Calculated properties

crystal  theory  remark  top zone-centre optical mode [cm⁻¹]  observed
2H-copper indium oxide  PET-MAD-S 1.6+D3(BJ) (machine-learned potential)  without LO-TO splitting  723  CuInO2 (3-layer polytype, R-3m): highest zone-centre phonon 678 cm⁻¹ (powder, Raman)